Simulation summary

* Li3Ni3Ge2 [P-4m2]: r²SCAN density 6.15 g/cm³, energy above competing phases 27 meV/atom, cohesive energy 3.63 eV/atom, states at Fermi level 0.50 per eV per atom
* CsCd4Bi3 [P4/mmm], without spin polarization: r²SCAN volume 34.3 Å³ per atom
* vacancy-ordered double perovskite cesium zirconium chloride: r2SCAN+rVV10 density 3.45 g/cm³, energy above competing phases -161 meV/atom, cohesive energy 4.11 eV/atom [measured: density = 3.33 g/cm³ (cubic)]
* titanium trihydride [Pnnm]: r²SCAN volume 5.8 Å³ per atom
* Na3AlN2 [Ibam]: GGA-PBE formation energy -0.33 eV per atom
* TiMnP [P-62m]: r²SCAN net magnetic moment 0.19 μB per atom
* Ba3Lu2O5S [P4/mmm]: r²SCAN bulk modulus 82 GPa
* LuMgBC2 [I-4m2]: r²SCAN net magnetic moment 0.00 μB per atom
* Mn3NiPd2 [P4/mmm]: GGA-PBE largest atomic moment 3.71 μB, magnetisation 0.00 T, size of the spin polarisation at Fermi level 0.0 %, lead of parallel spins over the best other order -237 meV per magnetic atom
* HgRh2SnSe4 [P2/m]: r²SCAN calculated band gap 0.00 eV
* Sc3Cu4Sn3 [P3m1]: r²SCAN density 6.73 g/cm³, energy above competing phases 58 meV/atom, cohesive energy 4.23 eV/atom, states at Fermi level 0.21 per eV per atom
* MnSeI [Pmmn]: r2SCAN+rVV10 formation energy -0.68 eV per atom
* cesium dihydrogen arsenate [Fdd2]: GGA-PBEsol volume 15.7 Å³ per atom [measured: volume = 15.72 Å³/atom (diffraction)]
* bismuth manganite [Pc]: r2SCAN+U+rVV10 density 8.31 g/cm³, states at Fermi level 0.12 per eV per atom [measured: BiMnO3 (perovskite): density = 8.43 g/cm³ (from unit-cell volume)]
* silver(II) fluoride [P41212]: r²SCAN energy above competing phases 21 meV/atom
* NiAs-type MnO [P63/mmc]: r2SCAN+U largest altermagnetic splitting 0.76 eV, mean altermagnetic splitting 0.100 eV, lead of the best altermagnetic order over the best other 2.4 meV per magnetic atom
* CsAu3Te2 [P-3m1]: r²SCAN density 7.57 g/cm³, cohesive energy 3.03 eV/atom
* cubic perovskite RbYbF3: GGA-PBE largest atomic moment 0.12 μB, magnetisation 0.01 T, size of the spin polarisation at Fermi level 90 %, lead of parallel spins over the best other order 3 meV per magnetic atom
* KAgPtF6 [P3m1]: r²SCAN formation energy -1.90 eV per atom
* Li2PdSi2 [R-3m]: r²SCAN formation energy -0.28 eV per atom
* CsTi2Cl7 [I41/amd]: r2SCAN+U+rVV10 largest atomic moment 0.79 μB, magnetisation 0.00 T, lead of parallel spins over the best other order -7 meV per magnetic atom
* W2FeNiB2 [Pmn21]: r²SCAN density 13.52 g/cm³, energy above competing phases 57 meV/atom, cohesive energy 6.60 eV/atom, states at Fermi level 0.35 per eV per atom
* Li4Mg3HgAs4 [P-43m]: GGA-PBEsol formation energy -0.63 eV per atom
* potassium pentafluoroaluminate [P4/mmm]: r2SCAN+rVV10 net magnetic moment 0.00 μB per atom
* LaLuSe3 [Cmcm]: r²SCAN shear modulus 33 GPa, Young's modulus 85 GPa
* CsNi2Te2 [I4/mmm], double counting: fixed, kelvin: 600: PBEsol+DMFT at 600 K with a fixed double counting magnetic ions' share of the states at the poorer edge of the gap by DMFT, taken as 0 if there is no gap or a wide band sets it 0.0 %
* half-Heusler YPdBi [F-43m]: r²SCAN density 8.98 g/cm³, energy above competing phases -144 meV/atom, cohesive energy 4.55 eV/atom
* BaFeBO4 [P63]: r2SCAN+U largest atomic moment 3.74 μB, magnetisation 0.00 T, lead of parallel spins over the best other order -13 meV per magnetic atom
* Ra2CdAs2 [Pnma]: HSE06 calculated least direct gap 0.66 eV
* Ba2GaNbO6 [Fm-3m]: r²SCAN calculated least direct gap 3.79 eV
* MgZrSe2 [P63/mmc]: r²SCAN calculated band gap 0.51 eV
* N2H8S2O5 [P1], no spin: r2SCAN+D4 formation energy -0.77 eV per atom [measured: N2H8S2O5 (phase not stated): formation enthalpy = -302.1 kcal/mol]